DFT results

formula & symmetry & functional & average volume per atom [Å³ per atom] & expt. \\
\hline
YPt$_{3}$ & P6$_{3}$/mmc & DFT (PBE) & 17.8 & YPt3 (Pm-3m): volume 16.93 Å³/atom (diffraction) \\